C4H4Ag2O4S (P21/c): calculated and measured properties

### Volume
| source | value | notes |
|---|---|---|
| lab | 11.30 Å³/atom | 296 K, diffraction |
| r2SCAN+rVV10 | 10.75 Å³/atom | calculated |